{"formula": "YZn₂", "sg": "#194", "xc": "DFT-r2SCAN", "formation energy from the elements [eV per atom]": -0.38, "expt.": "YZn2 (Imma): formation enthalpy = -143.8 kJ/mol (powder, 298 K, zinc vapour pressure by dew point)"}